Computed values

Within DFT (r2SCAN), Pr6Fe13Tl (space group I4/mcm) (remark: 4f levels left out) is found to have a DOS at EF with SOC of 0.81 per eV per atom. Within DFT (r2SCAN), BiCoLa4 (space group C2/m) is found to have a DOS at EF with SOC of 0.94 per eV per atom. Ir4NbLa2Ge3 (space group P-4m2) was studied in DFT (r2SCAN), where its absorption cross section per particle volume (C_abs/V) for a small sphere immersed in water, 400 to 700 nm equals 10 μm²/μm³ and its absorption cross section per particle volume (C_abs/V) for a small sphere immersed in water, 700 to 1350 nm equals 5.6 μm²/μm³. Within r2SCAN + spin-orbit coupling, SnCsS3 (space group P-1) is found to have a hole-band spin splitting of 0.00 meV, a linear-in-k valence-band spin-splitting parameter of 0.00 eV Å, a spin splitting of the conduction band of 0.00 meV and a spin-splitting coefficient αCB of 0.00 eV Å. Within r2SCAN+rVV10, TiTe2 (space group R-3m) is found to have a shear modulus of elasticity of 14.6 GPa, an elastic modulus (E) of 37.3 GPa, a Poisson's ratio (μ) of 0.28, a density of 5.94 g/cc, an inverse volume compressibility of 25.6 GPa and an elastic anisotropy (universal index) of 3.0. In the lab, TiTe2 (1T, CdI2-type trigonal, P-3m1) shows a bulk modulus of 28.6 GPa (powder, high-pressure synchrotron XRD). In the lab, TiTe2 (CdI2 type, P-3m1) shows a density of 6.26 g/cm³ (X-ray diffraction). Y2SnAs (space group Cmcm) was studied in r2SCAN+rVV10, where its DOS at EF with SOC equals 0.35 per eV per atom. Within r2SCAN+rVV10, CH8N4O4S (space group P-1) is found to have a main component Vzz of the EFG tensor at C of 2.64 ×10²¹ V/m², a η of the EFG at C of 0.31, a main component Vzz of the EFG tensor at S of -1.04 ×10²¹ V/m², a η of the EFG at S of 0.79, a S quadrupolar coupling magnitude of 1.74 MHz and a frequency of the uppermost S NQR line of 0.955 MHz. Y6Ge2PS3 (space group C2/m) was studied in DFT (r2SCAN), where its elastic constant C44 equals 76.4 GPa, its elastic constant C55 equals 48.8 GPa, its elastic constant C66 equals 48.0 GPa, its elastic constant C15 equals 14.6 GPa, its elastic constant C25 equals -6.2 GPa and its elastic constant C35 equals -5.0 GPa. Within r2SCAN+rVV10, C15H12ClN5O (space group P21) is found to have a conduction-band density-of-states effective mass of 3.7 m_0, an effective density of states at the conduction band edge at 300 K of 1.8e+20 per cm³, an energy distance from the lowest conduction band to the next of 0.00 eV, a mh of 6.6 m_0, a DOS effective mass m*_DOS (holes) of 7.4 m_0 and a hole effective density of states (Nv) at 300 K of 5.1e+20 per cm³. Within DFT (r2SCAN), NiNdC2 (space group Amm2) is found to have an average Bader volume of Nd of 17.9 Å3, an average Bader volume of Ni of 13.0 Å3 and an average Bader volume of C of 11.0 Å3. TlHg3 (space group Pm-3m) was studied in DFT (r2SCAN), where its lightness in the CIE L*a*b* color space equals 73, its CIELAB a* equals -2, its color parameter b* equals -17 and its CIELAB chroma C* equals 17. Within DFT (r2SCAN), RhRbSe2 (space group R-3m) is found to have an elastic constant C11 of 123 GPa, an elastic constant C12 of 36.5 GPa, an elastic constant C13 of 35.5 GPa, an elastic constant C33 of 78.0 GPa, an elastic constant C44 of 30.9 GPa and an elastic constant C14 of 16.9 GPa. FeIBr (space group P-1) was studied in r2SCAN+U+rVV10, where its CBM effective mass equals 26.00 m_0. C12H13NO3RuSi (space group P-1) was studied in r2SCAN+rVV10, where its main component Vzz of the EFG tensor at N equals -5.19 ×10²¹ V/m², its η of the EFG at N equals 0.16, its N quadrupolar coupling magnitude equals 2.57 MHz, its frequency of the uppermost N NQR line equals 2.03 MHz, its main component Vzz of the EFG tensor at Ru equals 17.6 ×10²¹ V/m² and its η of the EFG at Ru equals 0.43. LuRbS2 (space group R-3m) was studied in r2SCAN+rVV10, where its shear modulus of elasticity equals 33.0 GPa, its elastic modulus (E) equals 81.5 GPa, its Poisson's ratio (μ) equals 0.24, its density equals 5.25 g/cc, its inverse volume compressibility equals 51.4 GPa and its elastic anisotropy (universal index) equals 0.58. Within DFT (r2SCAN), In3Pt4YSr2 (space group P-4m2) is found to have an electronic density of states at the Fermi level N(EF) of 0.51 per eV per atom. Zr3AuC (space group Cmcm) was studied in DFT (r2SCAN), where its elastic constant C11 equals 270 GPa, its elastic constant C12 equals 109 GPa, its elastic constant C13 equals 92.9 GPa, its elastic constant C22 equals 198 GPa, its elastic constant C23 equals 101 GPa and its elastic constant C33 equals 285 GPa. Ni3Ca2Ge2 (space group C2/m) was studied in DFT (r2SCAN), where its electronic density of states at the Fermi level N(EF) equals 0.45 per eV per atom. IrNa6O6 (space group R-3) was studied in DFT (r2SCAN), where its Néel temperature equals 66 K, its mean-field ordering temperature equals 91 K, its Curie–Weiss θ equals -98 K, its magnon bandwidth equals 16 meV, its maximum spin-wave velocity equals 8.6 km/s and its lowest magnon velocity equals 6.4 km/s. Ga2SbSe4 (space group P4/nnc) was studied in r2SCAN+rVV10, where its elastic constant C11 equals 54.5 GPa, its elastic constant C12 equals 3.5 GPa, its elastic constant C13 equals 11.2 GPa, its elastic constant C33 equals 90.9 GPa, its elastic constant C44 equals 19.6 GPa and its elastic constant C66 equals 16.3 GPa. Within r2SCAN+U, Pu3NaRb2O12 (space group R-3m) is found to have a Bader partial charge averaged over Rb sites of 0.93 e, a Bader partial charge averaged over Na sites of 0.90 e, a Bader partial charge averaged over Pu sites of 2.81 e and a Bader partial charge averaged over O sites of -0.93 e. FeCaTeO6 (space group P312) was studied in r2SCAN+U, where its shear modulus of elasticity equals 51.0 GPa, its elastic modulus (E) equals 132 GPa, its Poisson's ratio (μ) equals 0.29, its density equals 4.65 g/cc, its inverse volume compressibility equals 98.0 GPa and its elastic anisotropy (universal index) equals 0.80. Within r2SCAN+rVV10, C10H18N8S2 (space group C2/c) is found to have a valence-band separation Ev1 − Ev2 of 0.00 eV. AgTlGeSe3 (space group P21/m) was studied in r2SCAN+rVV10, where its Bader partial charge averaged over Tl sites equals 0.56 e, its Bader partial charge averaged over Ag sites equals 0.34 e, its Bader partial charge averaged over Ge sites equals 0.99 e and its Bader partial charge averaged over Se sites equals -0.63 e.